First-principles data

AlScY2N4 [C2/m] by LDA => calculated lowest direct band-gap energy E_dir 1.123 eV
InGa4AlP6 [Pmm2] by r²SCAN => formation energy per atom -0.5 eV/atom
B19 PtV, P = 2.5 GPa by r²SCAN => cell volume per atom 14 Å³/atom; vs measured: PtV (P4/mmm) at ambient pressure: volume = 14.08 Å³/atom (diffraction)
Al2InSc3N6 [Amm2], uniaxial strain ∥ [010]: +1.2% by HSE06 => unit-cell edge length a 4.413 Å, b 4.494 Å, lattice parameter c 12.95 Å, volumetric mass density 5.014 g/cc, average distance from each atom to its closest neighbor 2.077 Å, shortest N–X distance (X in the first shell) 1.996 Å
PbPtCoU2 [Pmc21] by r²SCAN (remark: doubtful) => DOS within ~0.2 eV of E_F 1.286 states/eV per atom, spin polarization P close to the Fermi level 60.19 %, maximum atom-resolved spin moment 2.271 μ_B
PdTlF3 [Pm-3m] by r2SCAN+rVV10 => formation energy per atom -1.6 eV/atom
Ni2TiZrGe4 [P4mm] by PBEsol+DMFT => largest long-lived d-shell local moment in the paramagnetic state 0.146 μ_B, largest equal-time local magnetic moment of any d shell 1.625 μ_B, m*/m_band 1.230
Al4Au3ZnMg2Sr2 [Cm] by SevenNet-l3i5 (machine-learned potential) => Voigt–Reuss–Hill shear modulus 16.04 GPa, E_VRH 43.80 GPa, ν_H 0.365, polycrystalline P-wave velocity 3.483 km/s, speed of sound (shear waves, polycrystal) 1.606 km/s, Debye characteristic temperature from elastic data 192.3 K
MoVN2 [Pmm2] by PBEsol => cell volume per atom 9 Å³/atom
LuNi5 [P6/mmm], +3% uniaxial strain along [0001] by HSE06 (remark: doubtful) => cell volume per atom 14 Å³/atom; vs measured: unstrained LuNi5 (P6/mmm): volume = 13.39 Å³/atom (diffraction)
Cu4ZnHgSn2Se6Te2 [Cm], +3% uniaxial strain along [010], other dimensions held by r²SCAN => E_strain 5.804 meV/atom, stress along the uniaxial loading direction (positive for tension) 2.540 GPa
Co2FeAl [Fm-3m], +2.4% biaxial strain in the (110) plane, other dimensions held by PET-OMat-S (machine-learned potential) => E_strain 18.54 meV/atom, ⟨σ_∥⟩ (tension positive) 10.11 GPa
FeIr3 [Pm-3m] by PBEsol (remark: not the ground state; doubtful) => elastic constant C44 297.9 GPa, ν_H 0.224, polycrystalline P-wave velocity 5.916 km/s, speed of sound (shear waves, polycrystal) 3.527 km/s, Debye characteristic temperature from elastic data 493.0 K
IrHfSr2O6 [C2/m], P = 10 GPa by WC => magnetization M 0.1 Bohr magnetons per atom
CdV4O10 [Amm2] by r²SCAN => longest Cd–neighbour distance in the first coordination sphere 2.212 Å
ZrTiZnGa [I-4m2], -3.6% biaxial strain in the (001) plane, other dimensions held by PBEsol => DOS within ~0.2 eV of E_F 0.715 states/eV per atom, average Fermi velocity 3.715 10⁵ m/s, E_strain 39.55 meV/atom, ⟨σ_∥⟩ (tension positive) -10.95 GPa